Computed values

DFT-r2SCAN run on Si₂GeO₆ (No. 21) finished: ΔEf = -2.60 eV atom⁻¹
DFT-r2SCAN run on LiCa₅Hg₅Sn (No. 44) finished: ΔEf = -0.57 eV atom⁻¹
MACE-MPA-0 (machine-learned potential) run on Pt2AgNiSi4 (Pm) finished: ΔEf = -0.34 eV atom⁻¹
PET-MAD-S 1.6 (machine-learned potential) run on Li₂Se₂SbPS₂ (No. 6) finished: ΔEf = -0.69 eV atom⁻¹
DFT-PBEsol run on USb (No. 221) finished: ΔEf = -0.06 eV atom⁻¹ [experimental value: USb (Fm-3m): formation enthalpy -138.1 kJ/mol, or -0.7155 eV/atom (298.15 K, National Bureau of Standards selected thermochemical value)]
SCAN run on Zr₂FeCo (No. 123) (remark: doubtful: it includes the strain energy of another functional's geometry) finished: ΔEf = -0.29 eV atom⁻¹
DFT-PBEsol run on TiVGe (No. 189) finished: ΔEf = -0.53 eV atom⁻¹
DFT-r2SCAN run on Ta2NbIr3Ga3 (Amm2) finished: ΔEf = -0.63 eV atom⁻¹
MACE-MPA-0+D3(BJ) (machine-learned potential) run on ZrSiO₄ (No. 47) finished: ΔEf = -2.92 eV atom⁻¹ [experimental value: ZrSiO4 (phase not stated): formation enthalpy -2033.4 kJ/mol (298 K)]
DFT (LDA) run on Sc₃Al₃WO₁₂ (No. 146) (remark: doubtful: it includes the strain energy of another functional's geometry) finished: ΔEf = -3.45 eV atom⁻¹
rSCAN run on Ba₂HfO₄ (No. 139) finished: ΔEf = -3.51 eV atom⁻¹
DFT-HSE06 run on AuCuGaAl (F-43m) finished: ΔEf = -0.08 eV atom⁻¹
RPA@r²SCAN run on V₂Au (No. 139) finished: ΔEf = -0.01 eV atom⁻¹
RPA@r²SCAN run on Li2CuCl3 (I4/mmm) finished: ΔEf = -1.56 eV atom⁻¹
MACE-MPA-0 (machine-learned potential) run on Ag₅SbS₄ (No. 12) finished: ΔEf = -0.02 eV atom⁻¹
DFT-r2SCAN run on Rb₅AuO₂Se (No. 123) finished: ΔEf = -1.19 eV atom⁻¹